Computed values

Crystal, Symmetry, Case, Theory, Result, measured
Li3Al, #194, spin polarization neglected, r2SCAN meta-GGA, calculated energy band gap 0.00 eV, -
wulfenite (lead(II) molybdate), #88, -, HSEsol, calculated energy band gap 3.73 eV, -
Tl2MgF4, #139, -, HSE06 hybrid DFT, calculated E_g^dir 4.81 eV; density 7.03 g/cm3; formation energy with respect to competing phases -10 meV atom⁻¹, -
EuPtSi, P213, -, DFT (PBE), atomic volume 22.2 Å3/atom, -
anti-CdCl2-type cesium monoxide, -, -, DFT (PBEsol), density 4.61 g/cm3, density 4.65 g/cm³
LiOsO4, P-1, -, r2SCAN meta-GGA, total magnetic moment per atom 0.00 Bohr magnetons per atom, -
Sr2CaWO6, #87, -, HSE06 hybrid DFT, calculated energy band gap 4.57 eV, "Sr2CaWO6 (P21/c): band gap 3.6 eV (powder, diffuse reflectance)"
CaF2·6H2O, #5, -, r2SCAN+D3, formation energy per atom -1.49 eV/atom, -
VCoP, #62, spin polarization neglected, r2SCAN meta-GGA, K_0 253 GPa, -
NdThOs3Si3, #129, "plane: (0 0 1), along: 1 0 0", r2SCAN meta-GGA, ideal shear strength on the (001) plane along the a axis 4.5 GPa, -
LuAgOSe, #129, -, r2SCAN+rVV10, calculated energy band gap 1.39 eV, -
Cs2Rb3K4As3, #164, -, r2SCAN+rVV10, calculated E_g^dir 1.44 eV, -